Simulation summary

Q: What does DFT-PBEsol give for VWCP in R3m?
A: The intrinsic resistivity at 300 K is 39.5 uOhm cm.

Q: What does DFT-PBE give for L12 ZrIr3 in Pm-3m?
A: The DOS within ~0.2 eV of E_F is 0.710 states/eV per atom and the mean carrier speed at the Fermi energy is 4.990 10⁵ m/s.

Task: estimate the PET-OMat-S (machine-learned potential) result for TiMoC in P3m1 (remark: doubtful: the cell is unstable against strain in DFT).
Answer: K_0 213 GPa

Task: estimate the DFT-PBEsol result for Ta3TiC4 in Cmmm.
Answer: E_f -0.79 eV/atom

Task: estimate the DFT-PBEsol result for antifluorite sodium sulphide.
Answer: VRH Poisson's ratio 0.245, isotropic aggregate V_P 5.354 km/s, polycrystalline transverse sound velocity 3.111 km/s and elastic-constant Debye temperature T_D 362.2 K

Task: estimate the DFT-PBEsol result for NbWMo2 in Cmmm.
Answer: DOS within ~0.2 eV of E_F 0.449 states/eV per atom, mean carrier speed at the Fermi energy 7.225 10⁵ m/s, G_Hill 117.3 GPa, polycrystalline Young's modulus (Hill) 306.6 GPa, polarization-averaged intraband plasma energy 7.301 eV and direction-averaged ρλ 8.369 10⁻¹⁶ Ω m²

Task: estimate the MACE-MPA-0 (machine-learned potential) result for Ru2GeTi in P4/mmm (remark: without LO-TO splitting).
Answer: highest optical phonon frequency at Γ 284 cm⁻¹

Q: What does rSCAN give for defect chalcopyrite zinc aluminum selenide (remark: doubtful: it includes the strain energy of another functional's geometry)?
A: The E_f is -1.00 eV/atom.

Task: estimate the DFT-PBEsol result for RuAgRh2 in P3m1.
Answer: intrinsic resistivity at 300 K 19.4 uOhm cm

Q: What does PET-OMAD-S (machine-learned potential) give for zircon-type lutetium orthovanadate?
A: The K_0 is 112 GPa.
As measured, LuVO4 (I41/amd) has a bulk modulus of 147 GPa (powder, high-pressure X-ray diffraction in methanol-ethanol).

Task: estimate the DFT-r2SCAN result for YHg in Pm-3m.
Answer: atomic volume 25.6 Å3/atom
Measurements on it find a volume of 24.92 Å³/atom (diffraction).

Q: What does PET-OMat-S (machine-learned potential) give for TaTiMoP3 in P3m1?
A: The second-order elastic constant C44 is 161.2 GPa, the VRH Poisson's ratio is 0.240, the isotropic aggregate V_P is 6.480 km/s, the polycrystalline transverse sound velocity is 3.792 km/s and the elastic-constant Debye temperature T_D is 505.1 K.

Q: What does DFT-PBEsol give for CuZn in Fd-3m (remark: without LO-TO splitting)?
A: The highest optical phonon frequency at Γ is 213 cm⁻¹.

Task: estimate the DFT-PBE result for AuCu3-type ScPd3.
Answer: DOS within ~0.2 eV of E_F 0.667 states/eV per atom and mean carrier speed at the Fermi energy 3.654 10⁵ m/s

Q: What does DFT-PBE give for BaHgO2 in R-3m?
A: The atomic volume is 25.4 Å3/atom.
Measurements on BaHgO2 (P6322) find a volume of 20.59 Å³/atom (diffraction).

Q: What does PET-OMAD-S (machine-learned potential) give for MgAgAs-type hafnium nickel tin ((001) biaxial strain, ε_∥ = +3.6%, ε_⊥ = 0)?
A: The strain energy per atom is 42.05 meV atom⁻¹ and the mean biaxial stress (tension positive) is 9.404 GPa.

Q: What does HSE03 give for B2NP in Pmc2_1?
A: The theoretical E_gap is 1.47 eV.

Task: estimate the DFT-PBEsol result for TiTaGe2 in P4mm.
Answer: DOS within ~0.2 eV of E_F 0.581 states/eV per atom, mean carrier speed at the Fermi energy 5.254 10⁵ m/s, G_Hill 83.85 GPa, polycrystalline Young's modulus (Hill) 211.6 GPa, second-order elastic constant C11 218.4 GPa and second-order elastic constant C12 90.74 GPa

Task: estimate the DFT-PBE result for C54-titanium disilicide (at p = 4 GPa).
Answer: DOS within ~0.2 eV of E_F 0.366 states/eV per atom

Q: What does DFT-PBEsol give for Cs2AgBiBr6 (CABB) in Fm-3m (remark: without LO-TO splitting)?
A: The highest optical phonon frequency at Γ is 175 cm⁻¹.
When Cs2AgBiBr6 (Fm-3m) is measured, the highest zone-centre phonon is 175 cm⁻¹ (single crystal, Raman spectroscopy at 532 nm).

Q: What does DFT-PBEsol give for NaCl-type calcium sulphide (+2% uniaxial deformation along [001], cell otherwise fixed)?
A: The ⟨d_NN⟩ is 2.816 angstrom, the d_min(Ca–first shell) is 2.816 angstrom and the maximum distance from Ca to its first-shell neighbors is 2.872 angstrom.

Task: estimate the DFT-PBEsol result for Ca2Ge in Fm-3m.
Answer: density 2.815 g cm⁻³, ⟨d_NN⟩ 3.082 angstrom, a 7.117 angstrom and average nearest-neighbor distance at the 4-coordinate Ca site 3.082 angstrom

Task: estimate the PET-OMat-S (machine-learned potential) result for GaAl3N2As2 in P-4m2.
Answer: average lattice thermal conductivity at 300 K 18.55 W/(m K), κ_ph(300 K) perpendicular to the c axis 21.67 W/(m K), κ_L,c(300 K) 12.30 W/(m K) and mean κ_lat of the monoisotopic crystal at T = 300 K 18.66 W/(m K)

Q: What does DFT-PBEsol give for β-quartz beryllium fluoride?
A: The lowest ω_opt(Γ) (< 0 if imaginary) is -43.70 cm⁻¹.

Q: What does DFT-PBEsol give for TiTaN2 in P-3m1?
A: The E_f is -1.37 eV/atom.

Q: What does DFT-PBEsol give for HgMgBi in P4/nmm?
A: The theoretical E_gap is 0.00 eV.

Q: What does WC give for CuZnN in F-43m?
A: The DOS within ~0.2 eV of E_F is 0.153 states/eV per atom and the mean carrier speed at the Fermi energy is 2.385 10⁵ m/s.

Task: estimate the DFT-r2SCAN result for CsNaS in P4/nmm (at 0.5 GPa).
Answer: harmonic mean of the directional hole effective masses 1.296 m_e

Task: estimate the DFT-PBEsol result for AlB2-type HfB2 in P6/mmm (-0.8% uniaxial strain along [0001]).
Answer: average lateral strain 0.156 %

Q: What does DFT-PBEsol give for TaZr2TiN4 in P4/mmm?
A: The DOS within ~0.2 eV of E_F is 0.378 states/eV per atom, the G_Hill is 169.5 GPa, the polycrystalline Young's modulus (Hill) is 427.0 GPa, the second-order elastic constant C11 is 623.8 GPa, the second-order elastic constant C12 is 133.7 GPa and the second-order elastic constant C13 is 131.6 GPa.

Task: estimate the DFT-PBE result for hexagonal palladium monotelluride ((0001) biaxial strain, ε_∥ = +1.5%, ε_⊥ = 0).
Answer: DOS within ~0.2 eV of E_F 0.507 states/eV per atom and mean carrier speed at the Fermi energy 5.917 10⁵ m/s

Q: What does DFT-PBEsol give for Al2BAs3 in I-4m2 (-1.5% biaxial strain in the (110) plane, other dimensions held)?
A: The strain energy per atom is 5.999 meV atom⁻¹ and the mean biaxial stress (tension positive) is -3.246 GPa.